zinc thioindate, neutral S vacancy defect (next to 3 In and 1 Zn) in a sheet, calculated in a cell of 28 atoms by DFT-PBE => theoretical max. energy gap near E$_F$ 0.976 eV, theoretical electronic gap between occupied and empty levels 0.976 eV
rhombohedral PbSiC$_2$ [R3m, no. 160], neutral Si-on-Pb antisite defect, biaxially strained by -1% in the (0001) plane (ordered-cell indices), supercell of 28 atoms by HSE06@PBE => theoretical max. energy gap near E$_F$ 1.428 eV, theoretical electronic gap between occupied and empty levels 1.428 eV
cubic perovskite CsCdF3 [Pm-3m], O substituting for F, 16.7% O by HSEsol => theoretical max. energy gap near E$_F$ 2.424 eV, theoretical electronic gap between occupied and empty levels 1.277 eV, total magnetic moment per cell 1 μ_B, highest spin magnetic moment among all atomic sites 0.781 μ_B
orthorhombic ordered Sn$_{0.25}$Ge$_{0.25}$Si$_{0.5}$O$_2$ [Pmmm, no. 47], Bi at the Sn position, 1 of 4 replaced by DFT-PBE (remark: doubtful: the moment doesn't fit the electron count, so bands are partly filled on this k-mesh) => theoretical max. energy gap near E$_F$ 0.917 eV, theoretical electronic gap between occupied and empty levels 0.000 eV
Si9Ge3N16 [P1] by HSE06@PBE => theoretical max. energy gap near E$_F$ 5.640 eV, theoretical electronic gap between occupied and empty levels 5.640 eV
cubic ordered Sn$_{0.125}$Si$_{0.875}$ [P$\bar{4}$3m, no. 215] by HSE06@PBE => theoretical max. energy gap near E$_F$ 0.795 eV, theoretical electronic gap between occupied and empty levels 0.795 eV
BiSbSeTe$_2$, two-dimensional (2D) nanosheet by DFT-PBEsol => theoretical max. energy gap near E$_F$ 0.526 eV, theoretical electronic gap between occupied and empty levels 0.526 eV
orthorhombic ordered Si$_{0.5}$Ge$_{0.5}$ [Pmm2, no. 25] by DFT (LDA) => theoretical max. energy gap near E$_F$ 0.278 eV, theoretical electronic gap between occupied and empty levels 0.278 eV; vs measured: Si0.5Ge0.5 (alloy, amorphous): optical gap 1.43 eV (film, hydrogenated a-Si,Ge:H, about 50 at.% Ge, magnetron sputtered, Tauc plot)
orthorhombic CuBiSCl$_2$ [Cmcm, no. 63] by DFT (LDA) => theoretical max. energy gap near E$_F$ 0.666 eV, theoretical electronic gap between occupied and empty levels 0.666 eV; vs measured: band gap 1.44 eV (polycrystal, optical transmission)
trigonal ordered AlSe$_{0.75}$S$_{0.25}$ [P3m1, no. 156], Ge at the Al position (site 4 of 4), 1 of 16 replaced by PBE+D3(BJ) => theoretical max. energy gap near E$_F$ 0.805 eV, theoretical electronic gap between occupied and empty levels 0.000 eV
cubic ordered Mg$_{0.5}$Cd$_{0.5}$In$_2$O$_4$ [F$\bar{4}$3m, no. 216], neutral O vacancy defect (next to 1 Cd and 3 In), calculated in a cell of 28 atoms by DFT-PBEsol => theoretical max. energy gap near E$_F$ 0.520 eV, theoretical electronic gap between occupied and empty levels 0.520 eV
rhombohedral ordered AlAs$_{0.5}$Sb$_{0.5}$ [R3m, no. 160], neutral Al vacancy defect (next to 1 As and 3 Sb), calculated in a cell of 28 atoms by rSCAN (remark: doubtful) => theoretical max. energy gap near E$_F$ 0.338 eV
rhombohedral ordered In$_{0.5}$Ga$_{0.5}$Se [R3m, no. 160] by rev-vdW-DF2 => theoretical max. energy gap near E$_F$ 0.202 eV, theoretical electronic gap between occupied and empty levels 0.202 eV
Mg2SnSiN4 [I-4] by SCAN => theoretical max. energy gap near E$_F$ 2.574 eV, theoretical electronic gap between occupied and empty levels 2.574 eV
rhombohedral ordered SnS$_{1.75}$Se$_{0.25}$ [R3m, no. 160], neutral Se-on-Sn antisite defect (next to 6 S), calculated in a cell of 24 atoms by PBE+D3(BJ) => theoretical max. energy gap near E$_F$ 0.912 eV, theoretical electronic gap between occupied and empty levels 0.912 eV
ilmenite-type zinc metagermanate, neutral Ge self-interstitial, calculated in a cell of 40 atoms by PBE+D3 => theoretical max. energy gap near E$_F$ 1.063 eV, theoretical electronic gap between occupied and empty levels 0.795 eV